Compound, Space group, Theory, Result, experiment
tetragonal lead tellurite, -, r²SCAN, enthalpy of formation -1.2 eV/atom, -
defect chalcopyrite cadmium gallium telluride, -, HSE, computed minimum direct band gap 2.01 eV, -
Mg4Rh7P6, Im-3m, GGA-PBEsol, atomic volume 14 Å^3/atom, volume = 14.18 Å³/atom (diffraction)
(110) orthorhombic Ga2BaSiTe6 surface, I222, r2SCAN+rVV10, surface energy per unit area 0.3 J/m^2, -